Formula; Space group; Theory; Volume [Å³ per atom]; experiment
orthorhombic Sc6FeCu5; Immm; r²SCAN; 16.8; -
monoclinic MgRhAu; Cm; r²SCAN; 15.8; -
monoclinic K3SiSe3; C2/m; r2SCAN+rVV10; 30.0; -
Cs2NaAsBr6; Fm-3m; r2SCAN+rVV10; 33.2; -
tetragonal ZrTi2AuC; P4/mmm; r²SCAN; 15.8; -
rhombohedral Na2TlPuF6; R3; r²SCAN; 16.5; -
cubic Cs2TlYF6; Fm-3m; r²SCAN; 22.4; -
La4Ni2Hg3; P2/m; r²SCAN; 25.4; -
monoclinic C10H18N2O5; P2_1; r2SCAN+rVV10; 8.0; -
tetragonal NbFeRh2; P4/mmm; r²SCAN; 14.2; -
hexagonal Rb2K3CuAs2; P6_3/mmc; r2SCAN+rVV10; 34.5; -
triclinic Li2CaZrCl8; P-1; r2SCAN+rVV10; 24.9; -
orthorhombic BiMgTaO5; Pbca; r²SCAN; 12.8; -
orthorhombic Y3Rh2Sn3; Cmcm; r²SCAN; 23.1; -
BaPt4In6; I-42m; r²SCAN; 23.0; -
NbNi2Ir; Cmcm; r²SCAN; 13.1; -
Ba4SrAu2; Ima2; r²SCAN; 48.7; -
orthorhombic Na2TlCrF8; Cmmm; r2SCAN+U; 13.8; -
monoclinic Cs2K2Au2O; C2/m; r²SCAN; 35.3; -
hexagonal GdScH2Br4; P-6m2; r2SCAN+rVV10; 20.9; -
orthorhombic FeIr5; Amm2; r²SCAN; 13.9; -
hexagonal Ti2RhPdAl2; P-6m2; r²SCAN; 14.9; -
tetragonal CaFeNiGe2; I-4m2; r²SCAN; 16.9; -
tetragonal RaHI; P4/nmm; r2SCAN+rVV10; 30.8; -
hexagonal SrPdTe; P-6m2; r2SCAN+rVV10; 26.3; -
tetragonal Y2ScAu2; P4/mbm; r²SCAN; 24.1; -
orthorhombic NbCoB2; Pnma; r²SCAN; 9.6; volume = 9.72 Å³/atom (diffraction)
La5Ir2Ag2; Cmce; r²SCAN; 27.9; -
monoclinic Li3Y(BO3)2; P2_1/c; r²SCAN; 10.2; -
hexagonal Sr5In2Al3Sn; P-6m2; r²SCAN; 30.1; -
HfNbCAs; P-3m1; r²SCAN; 15.0; -
orthorhombic NaScPaSe4; Imma; r2SCAN+rVV10; 28.4; -